First-principles data

Cu₂In₂SnSb in No. 115 by DFT-PBEsol => volume per atom 21.3 Å^3/atom
In₃PSb₂ in No. 44 by r²SCAN+D3(BJ) => lowest ω_opt(Γ) (< 0 if imaginary) 43.89 cm-1
RuRe4 in I4/mmm, at 3 GPa by DFT-PBE => electronic density of states near the Fermi level (within about 0.2 eV) 0.953 states/eV per atom
ordered Zr₀.₅Ti₀.₅N in No. 166 by DFT-PBEsol => electronic density of states near the Fermi level (within about 0.2 eV) 0.387 states/eV per atom, Fermi velocity averaged over the Fermi surface 6.879 10⁵ m/s, relative total energy (C2/m phase taken as zero) -10.43 meV atom⁻¹
Re₆CdGeC₂ in No. 123 by MS2 => electronic density of states near the Fermi level (within about 0.2 eV) 0.906 states/eV per atom
Cr₂OF₅ in No. 5 by PBE+U => volume per atom 12.3 Å^3/atom
ordered Sn₀.₂₅Ge₀.₁₂₅Si₀.₆₂₅ in No. 8, +1% strain applied along the [100] axis by DFT-PBEsol => volume per atom 23.7 Å^3/atom
MnCoPt₃Ni₃ in No. 115 by DFT-r2SCAN => total magnetic moment per atom 1.18 μB per atom
ordered AlP₀.₂₅As₀.₇₅ in No. 215 by optB88-vdW => electron effective mass m* 0.32 mₑ
MnZnAsBr in No. 156, pressurized to 4 GPa by PW91 => electronic density of states near the Fermi level (within about 0.2 eV) 0.480 states/eV per atom, Fermi velocity averaged over the Fermi surface 3.627 10⁵ m/s, degree of spin polarisation around EF -34.28 %, largest single-site spin moment (m_max) 3.806 μB
GaPO₄ in No. 82 by DFT-PBE => volume per atom 15.5 Å^3/atom; vs experimental value: GaPO4 (P3121): volume = 12.60 Å³/atom (173 K, diffraction)
rock-salt HgTe in Fm-3m by DFT-PBE => electronic density of states near the Fermi level (within about 0.2 eV) 0.565 states/eV per atom, Fermi velocity averaged over the Fermi surface 8.559 10⁵ m/s
Rh₂PtNi in No. 156 by DFT-PBEsol => crystal density 14.34 g cm⁻³, average nearest-neighbor distance 2.585 Å, cell length a 2.679 Å, c 8.564 Å, Rh-site bond length averaged over the 12 nearest neighbours 2.665 Å
3R-MoS₂, uniaxial ε_[112̄0] = +2.4%, ε⊥ = 0 by PBE+D3(BJ) (remark: doubtful) => electron effective mass m* 0.68 mₑ; vs experimental value: MoS2 (P63/mmc): electron mass = 0.85 m_e (approximate, electron-doped surface layer, density of order 1e13 cm-2, ARPES)
BiSb₃Se₃Te₃ in No. 160 by PBE+D3(BJ) => calculated minimum direct band gap 0.254 eV
B27 TiSi by PET-MAD-S 1.6 (machine-learned potential) => volume per atom 14.8 Å^3/atom
GaN, +1.5% biaxial strain parallel to (0001) by DFT-PBE => total energy per atom referenced to zero strain 5.873 meV atom⁻¹, direction-averaged in-plane stress σip (positive for tension) 5.319 GPa
W₃S₄Se₂, nanosheet, uniaxial ε = -3% along the shortest lattice translation by DFT-PBEsol (remark: doubtful) => ionization potential (IP) 5.20 eV
AuIn₄ in No. 139 by DFT (LDA) => calculated band gap 0.00 eV
InGa₃Al₃Sb₇ in No. 8 by DFT-PBEsol => volume per atom 29.7 Å^3/atom
HfNbTi₂O₈ in No. 47, -1% biaxial strain parallel to (001) by DFT-PBEsol => electronic density of states near the Fermi level (within about 0.4 eV) 0.370 states/eV per atom, total energy per atom referenced to zero strain 4.213 meV atom⁻¹, direction-averaged in-plane stress σip (positive for tension) -5.830 GPa
LaTaO₄ in No. 115 by DFT-PBE (remark: doubtful) => electron effective mass m* 0.87 mₑ
AgCu₂Sn in No. 59 by DFT-PBEsol => electronic density of states near the Fermi level (within about 0.2 eV) 0.258 states/eV per atom
Fe₂CoNi in No. 123 by DFT-PBE => cell length a 2.908 Å, crystal density 8.260 g cm⁻³, average nearest-neighbor distance 2.465 Å
Ir₇Pt in No. 65, -2.4% biaxial strain parallel to (010) by DFT-PBEsol => volume per atom 13.8 Å^3/atom
ordered InGa₀.₅Al₀.₅Se₃ in No. 187 by SevenNet-0 (machine-learned potential) => volume per atom 25.4 Å^3/atom
ordered In₀.₁₂₅Ga₀.₆₂₅Al₀.₂₅N in No. 119, +1% biaxial strain parallel to (001) by DFT-PBEsol => calculated minimum direct band gap 1.615 eV
rutile (TiO₂) by DFT-PBE => elastic stiffness c33 473.5 GPa, elastic stiffness c44 115.4 GPa, ν (Hill average) 0.276, isotropic aggregate VP 9.233 km/s, speed of sound (shear waves, polycrystal) 5.134 km/s, elastic Debye temperature θD 773.6 K; vs experimental value: C33 = 480 GPa, C44 = 123.8 GPa (rutile, single crystal), Poisson's ratio = 0.29 (rutile, isotropic polycrystalline average), longitudinal speed of sound = 9.27 km/s (rutile, polycrystal), transverse speed of sound = 5400 m/s (rutile, average value), Debye temperature = 781 K (from elastic constants, from Voigt-Reuss-Hill speeds of measured elastic constants)
Ba₂PSbSe₆ in No. 225 by MACE-MPA-0 (machine-learned potential) => lowest ω_opt(Γ) (< 0 if imaginary) -150.2 cm-1
FeBr₂, nanosheet, in-plane εxx = εyy = +1% by DFT-r2SCAN => lowest ω_opt(Γ) (< 0 if imaginary) -39.55 cm-1
MoCo₃Ge₄ in No. 146 by RPBE (remark: doubtful: it includes the strain energy of another functional's geometry) => heat of formation -0.02 eV atom⁻¹
ordered In₀.₅Ga₀.₅Se₀.₇₅Te₀.₂₅ in No. 156 by DFT-HSE06 => calculated band gap 0.79 eV